Calculated properties

Formula	Space group	Theory	Result	experiment
2H-CuInO2	P63/mmc	SevenNet-l3i5+D3(BJ) (machine-learned potential)	atomic volume 13.8 Å³/atom	CuInO2 (R-3m): volume 13.60 Å³/atom (diffraction)
Al₇Co	P2/m, no. 10	MEAM (force field)	bulk modulus 95 GPa	-